Simulation summary

With GGA-PBE, we obtain for TaNbSb2 (tantalum niobium antimonide) [#44] (remark: doubtful: it includes the strain energy of another functional's geometry) a ΔE_f of -0.1 eV atom⁻¹.
Experiment gives Se (P3121) a volume of 27.10 Å³/atom (diffraction). Calculations on Se (selenium) [#152] with PBE+D3(BJ) yield an atomic volume of 24 Å^3/atom.
Calculations on a neutral Al_Ru center in B2 ruthenium aluminide (32-atom supercell, Al-rich conditions) with GGA-PBE yield a defect formation enthalpy ΔH_f of -1.1 eV.
With GGA-PBE, we obtain for a neutral V_Ga center (site 2 of 2) in GaAlP2 (gallium aluminum phosphide) [#8] (32-atom cell, μ_i = μ_i(pure element)) a defect formation enthalpy ΔH_f of 4.2 eV.
Calculations on a neutral V_C center in Si4GeC3 [#215] (supercell of 32 atoms) with GGA-PBE yield an average nearest-neighbor outward relaxation at the defect site of 0.085 angstrom and a largest displacement magnitude among host-lattice atoms of 0.424 angstrom.
With GGA-PBEsol, we obtain for a Ge_Al center in intermetallic Ru2CuAl [#31] (x_Ge = 25%) an a of 4.315 angstrom, a cell length b of 4.576 angstrom, a c lattice constant of 5.277 angstrom, a mean distance between the dopant and its 12 nearest neighbours of 2.646 angstrom and a volumetric strain based on volume per atom of 0.192 %.
With r2SCAN meta-GGA, we obtain for a neutral V_Zr center in ZrOSe [#129] (supercell of 24 atoms) a calculated widest DOS gap near the Fermi level E_F of 1.562 eV and a calculated gap between the highest occupied and lowest unoccupied levels of 0.000 eV.
With r2SCAN meta-GGA, we obtain for rock-salt HfN [Fm-3m] a DOS within ~0.4 eV of E_F of 0.297 states/eV per atom.
When undoped Si3N4 (amorphous) is measured, the band gap is 5.0 eV (stoichiometric). Calculations on a neutral V_Si center in β-silicon nitride (supercell of 28 atoms) with r2SCAN meta-GGA yield a calculated widest DOS gap near the Fermi level E_F of 3.429 eV and a calculated gap between the highest occupied and lowest unoccupied levels of 0.000 eV.
With PBE+D3(BJ), we obtain for an isolated sheet of HfZr2TaS8 (hafnium zirconium tantalum sulfide) [#3] (1 ML) an average distance from each atom to its closest neighbor of 2.501 angstrom, a geometric thickness (center to center of the outermost atoms) of 3.014 angstrom, an a of 6.155 angstrom and a cell length b of 7.102 angstrom.
Calculations on a film, in (11-20) orientation, of MoC (molybdenum monocarbide) (slab thickness of about 7 Å) with GGA-PBE yield a vacuum work function of 4.2 eV.
Calculations on MoSi2-type Ti2Pd [I4/mmm] with GGA-PBE yield a DOS within ~0.2 eV of E_F of 0.660 states/eV per atom and an average Fermi velocity of 4.037 10⁵ m/s.
Calculations on a neutral S interstitial in Sn2S2SeTe [P3m1] (24-atom cell) with PBE+D3(BJ) yield a largest displacement magnitude among host-lattice atoms of 0.460 angstrom.
With RPBE, we obtain for the (110) surface of zinc-blende CdS [F-43m] (18.7 Å film) (remark: doubtful: it includes the strain energy of another functional's geometry) a γ_surf of 0.3 J/m^2.
With r2SCAN meta-GGA, we obtain for a (11-20)-oriented surface of MgZn3O4 (magnesium zinc oxide) [#160] (slab thickness = 8.1 Å) an ionization energy of 5.8 eV.
With LAK, we obtain for Pb2Si4C5Ge [#8] a DOS within ~0.4 eV of E_F of 0.056 states/eV per atom.
Calculations on the (11-20) surface of TaSiC2 [R3m] (8.0 Å film) with GGA-PBE yield a γ_surf of 1.8 J/m^2.
With GGA-PBEsol, we obtain for a neutral H_i center in SnGeSi2O8 [#44] (supercell of 36 atoms) a largest displacement magnitude among host-lattice atoms of 0.274 angstrom.
With GGA-PBEsol, we obtain for a Sn_Al center in LaScAl2O6 (lanthanum scandium aluminum oxide) [#44] (1-in-8 replacement) (remark: doubtful: the cell isn't fully relaxed) a cell spin magnetic moment of 0.293 Bohr magnetons and a highest spin moment of any atom of 0.131 Bohr magnetons.
With PBEsol+D3(BJ), we obtain for the (11-20) surface of Cd2AsCl [P3m1] (6.7 Å film) an EA of 4.2 eV.
Calculations on a (111)-oriented surface of Nb (niobium) (slab thickness = 17.9 Å) with RPBE (remark: doubtful) yield a DOS within ~0.2 eV of E_F of 1.362 states/eV per atom.
Calculations on Ga5As4Sb [Cm] with GGA-PBEsol yield an a of 7.046 angstrom and a c lattice constant of 16.81 angstrom.
Experimentally, Tl2CdSnTe4 (I-42m) has a volume of 32.02 Å³/atom (175 K, diffraction). With GGA-PBE, we obtain for Tl2CdSnTe4 (thallium cadmium tin telluride) [#121] an atomic volume of 35 Å^3/atom.
With DFT-LDA, we obtain for a (001)-oriented surface of FeSi-type ruthenium monosilicide [#198] (slab thickness = 9.5 Å) a vacuum work function of 4.9 eV.